ordered InSe$_{0.25}$S$_{1.75}$ in Cm, no. 8 | LDA (remark: doubtful: the gap is so narrow that the bands may be inverted) | mean electron mass: 0.19 m_e
ordered Hf$_{0.5}$Zr$_{0.5}$STe, Bi$_{\mathrm{Te}}$ center (next to 2 Hf and 1 Zr) in a sheet, dopant: Bi, 25% | r²SCAN | height between the outermost atoms: 3.905 Å | mean distance from the doped site to its 3 nearest neighbours: 3.071 Å | change in area per atom: -2.407 %
anticotunnite lithium oxide(001) slab, t$_{film}$ = 14.6 Å | EV93 | ionization energy: 3.45 eV
Sc$_{6}$BiSb$_{2}$Se$_{3}$ in C2/m, no. 12 | PET-MAD-S 1.6 (machine-learned potential) | transverse speed of sound in a polycrystal: 2.698 km/s | elastic Debye temperature: 312.9 K
FeCoGa in I4mm, no. 107, neutral Fe$_{\mathrm{Co}}$ center, 27-atom supercell, referenced to the pure elements | r²SCAN (remark: doubtful) | defect formation energy: 0.17 eV
In$_{2}$GaTe$_{2}$Se in I4mm, no. 107, neutral Te$_{\mathrm{Ga}}$ center, 30 atoms/cell | HSEsol | density of states within about 0.4 eV of the Fermi level: 0.351 states/eV per atom
Ta$_{3}$WRu$_{2}$(101) slab in P4/mmm, no. 123, t$_{film}$ = 9.0 Å | r²SCAN | work function: 4.25 eV
Ti$_{3}$Ag$_{3}$S$_{8}$ in R$\bar{3}$m, no. 166 | r²SCAN | lattice constant a: 7.186 Å | lattice constant c: 18.86 Å
Ag$_{2}$Cu$_{2}$Al in P3m1, no. 156, neutral V$_{\mathrm{Ag}}$ center (next to 6 Ag and 6 Cu), 40 atoms/cell | r2SCAN+SOC | density of states within about 0.4 eV of the Fermi level: 0.272 states/eV per atom
Pd$_{6}$BiO$_{8}$ in Fm$\bar{3}$m, no. 225, neutral V$_{\mathrm{Pd}}$ center, 30-atom supercell, referenced to the pure elements | MS1 (remark: doubtful: it includes the strain energy of another functional's geometry) | defect formation energy: 1.22 eV
Cs₂ThI₆, (111)-oriented film, film thickness ~14 Å, plane indexed on the ordered lattice | HSE12 | calculated band gap: 4.30 eV
Y$_{4}$HfN$_{5}$ in I4/m, no. 87, B$_{\mathrm{N}}$ center (next to 2 Hf and 4 Y), 1 out of 15 | r2SCAN+rVV10 | substitution energy: 4.18 eV
Mg$_{5}$In$_{6}$Ga in Immm, no. 71, Cd$_{\mathrm{Mg}}$ center (site 3 of 3), dopant: Cd, 6.67% | vdW-DF-cx | density of states within about 0.4 eV of the Fermi level: 0.391 states/eV per atom
Sc3AlAs4S16 in I-4 | evGW0@r2SCAN | calculated band gap: 3.32 eV
FeNi$_{14}$Si in P4/mmm, no. 123, neutral H$_{\mathrm{i}}$ center, 32-atom supercell, referenced to the pure elements | GGA-PBEsol | defect formation energy: -0.18 eV
Co$_{2}$PtNi$_{2}$Al$_{5}$ in P4/mmm, no. 123 | MACE-MPA-0 (machine-learned potential) (remark: without LO-TO splitting) | top optical phonon: 353 cm-1
CoTeBr in Pmmn, no. 59 | r²SCAN (remark: doubtful) | density of states within about 0.2 eV of the Fermi level: 0.313 states/eV per atom | spin polarisation near the Fermi level: 0.46 %
AuAsTe in P21/c, (001) surface, 12.9 Å film | HSE | calculated band gap: 0.00 eV
Nb$_{4}$VRu$_{3}$ in Cmmm, no. 65 | MS-PBEl (remark: doubtful: it includes the strain energy of another functional's geometry) | energy of mixing from V5Ru3 and Nb5Ru3 in the Cmmm structure: 8.140 meV/atom
Ga$_{2}$SeTe$_{2}$ in Cc, no. 9, As$_{\mathrm{Se}}$ center, 1 out of 6 | r²SCAN | calculated widest gap near the Fermi level: 0.637 eV | calculated gap between filled and empty levels: 0.637 eV; vs measured: undoped Ga2SeTe2 (defect zincblende with ordered vacancy planes, F-43m): band gap = 1.22 eV (optical transmission and reflectance)
Y$_{4}$Ir$_{2}$Pd(10$\bar{1}$1) slab in R$\bar{3}$m, no. 166, t$_{film}$ = 4.1 Å | r2SCAN+D3(BJ)-ATM | density of states within about 0.2 eV of the Fermi level: 0.710 states/eV per atom
Mo3VS6Se2 in Cm | r2SCAN+D3(BJ) | lattice constant a: 25.21 Å | lattice constant b: 3.204 Å | lattice constant c: 5.557 Å
TiMo$_{3}$Se$_{7}$Te in P1, no. 1, neutral O$_{\mathrm{i}}$ center, 24 atoms/cell | HISS (remark: doubtful: the average over energy may be far from the value at the Fermi level itself, and can even change the other way) | density of states within about 0.4 eV of the Fermi level: 0.050 states/eV per atom
CuTiO$_{3}$ (copper titanate) in P$\bar{1}$, no. 2, neutral V$_{\mathrm{Ti}}$ center, 30 atoms/cell | r²SCAN | mean outward shift of the defect site's first shell of neighbours: 0.195 Å | largest shift of a host atom: 0.330 Å